Within PBEsol+DMFT, WRh3 in P63/mmc is found to have a largest screened d-shell local moment in the paramagnetic phase of 0.092 Bohr magnetons, a maximum short-time (τ = 0) d-shell moment of 1.277 Bohr magnetons and a quasiparticle mass enhancement of 1.147.
Within HSE06+D3(BJ), cupric oxide in P3221, no. 154 is found to have an average volume per atom of 9.2 Å3/atom. As measured, CuO (C2/c) has a volume of 9.85 Å³/atom (diffraction).